{"compound": "HgSrAsI", "space_group": "R-3m", "method": "rVV10", "formation energy from the elements [eV atom⁻¹]": -1.00}
{"compound": "GaZr2C MAX phase", "method": "optB88-vdW", "formation energy from the elements [eV atom⁻¹]": -0.85}
{"compound": "NbTa2Sb", "space_group": "Ama2", "method": "TM", "remark": "doubtful: it includes the strain energy of another functional's geometry", "formation energy from the elements [eV atom⁻¹]": -0.29}
{"compound": "hafnium oxide (HfO2)", "space_group": "C2/m", "method": "DFT (LDA)", "remark": "doubtful: it includes the strain energy of another functional's geometry", "formation energy from the elements [eV atom⁻¹]": -3.88, "experimental value": "HfO2 (P21/c): formation enthalpy -1145 kJ/mol (298 K, Barin thermochemical tables)"}
{"compound": "LiO8", "space_group": "F222", "method": "vdW-DF-cx", "formation energy from the elements [eV atom⁻¹]": -0.65}
{"compound": "SnPb3", "space_group": "R3m", "method": "PET-OMat-S (machine-learned potential)", "formation energy from the elements [eV atom⁻¹]": 0.23}
{"compound": "Al2Sc2AsS3", "space_group": "Imm2", "method": "SCAN+rVV10", "formation energy from the elements [eV atom⁻¹]": -1.22}
{"compound": "Be2CuAlTe4", "space_group": "I-42m", "method": "GAM", "remark": "doubtful: it includes the strain energy of another functional's geometry", "formation energy from the elements [eV atom⁻¹]": 0.13}
{"compound": "NbTiSi2As2", "space_group": "P4mm", "method": "DFT-r2SCAN", "formation energy from the elements [eV atom⁻¹]": -0.67}
{"compound": "GaPdBaSi2", "space_group": "I4mm", "method": "rev-vdW-DF2", "formation energy from the elements [eV atom⁻¹]": -0.49}
{"compound": "NiTi3N", "space_group": "Cmcm", "method": "PET-OMat-S (machine-learned potential)", "formation energy from the elements [eV atom⁻¹]": -0.99}
{"compound": "Na2SrSbF", "space_group": "P4/mmm", "method": "PET-MAD-S 1.6 (machine-learned potential)", "formation energy from the elements [eV atom⁻¹]": -1.81}
{"compound": "GaSbSSe3", "space_group": "P1", "method": "r2SCAN+D3(BJ)-ATM", "remark": "doubtful: it includes the strain energy of another functional's geometry", "formation energy from the elements [eV atom⁻¹]": -0.35}
{"compound": "cubic Laves phase Cr2Zr", "method": "MACE-MPA-0 (machine-learned potential)", "formation energy from the elements [eV atom⁻¹]": -0.04}
{"compound": "PdNiCo4Y6", "space_group": "I4/mmm", "method": "optB86b-vdW", "remark": "doubtful: it includes the strain energy of another functional's geometry", "formation energy from the elements [eV atom⁻¹]": -0.32}
{"compound": "Ti2Ta2CN", "space_group": "P-3m1", "method": "DFT-HSE06", "formation energy from the elements [eV atom⁻¹]": -1.08}
{"compound": "InPS2Se2", "space_group": "C2", "method": "SCAN", "remark": "doubtful: it includes the strain energy of another functional's geometry", "formation energy from the elements [eV atom⁻¹]": -0.42}
{"compound": "ZnAsSe", "space_group": "P-3m1", "method": "DFT-HSE06", "formation energy from the elements [eV atom⁻¹]": -0.38}
{"compound": "GaInAg2O4", "space_group": "P-6m2", "method": "DFT-PBEsol", "formation energy from the elements [eV atom⁻¹]": -1.14}
{"compound": "CdCs2GeCl6", "space_group": "Fm-3m", "method": "DFT-PBEsol", "formation energy from the elements [eV atom⁻¹]": -1.46}
{"compound": "CaAl2Ga2O7", "space_group": "P-1", "method": "DFT-r2SCAN", "formation energy from the elements [eV atom⁻¹]": -2.81}
{"compound": "In3Ni2ZnMg3", "space_group": "P-62m", "method": "optB88-vdW", "formation energy from the elements [eV atom⁻¹]": -0.10}
{"compound": "RuMn2C6As6", "space_group": "P-31m", "method": "DFT-HSE06", "formation energy from the elements [eV atom⁻¹]": 1.21}
{"compound": "ZnZr3", "space_group": "Pm-3n", "method": "DFT-HSE06", "remark": "doubtful: it includes the strain energy of another functional's geometry", "formation energy from the elements [eV atom⁻¹]": -0.08}
{"compound": "VAg3S3Se", "space_group": "R3m", "method": "DFT-r2SCAN", "formation energy from the elements [eV atom⁻¹]": -0.47}
{"compound": "Na2CdZnF6", "space_group": "Fm-3m", "method": "DFT-HSE06", "formation energy from the elements [eV atom⁻¹]": -2.47}
{"compound": "Al3CuPt2", "space_group": "P-3m1", "method": "DFT (LDA)", "formation energy from the elements [eV atom⁻¹]": -0.78}
{"compound": "SrSbPO6", "space_group": "P312", "method": "DFT-r2SCAN", "formation energy from the elements [eV atom⁻¹]": -2.24}
{"compound": "AlScZnSSe3", "space_group": "P1", "method": "SevenNet-l3i5 (machine-learned potential)", "formation energy from the elements [eV atom⁻¹]": -1.07}
{"compound": "Ag2HgSiS4", "space_group": "I-42m", "method": "DFT-PBEsol", "formation energy from the elements [eV atom⁻¹]": -0.35}
{"compound": "NaICl6", "space_group": "R-3", "method": "DFT-HSE06", "formation energy from the elements [eV atom⁻¹]": -0.52}
{"compound": "Zn3BeTe4", "space_group": "P-43m", "method": "DFT-r2SCAN", "formation energy from the elements [eV atom⁻¹]": -0.53}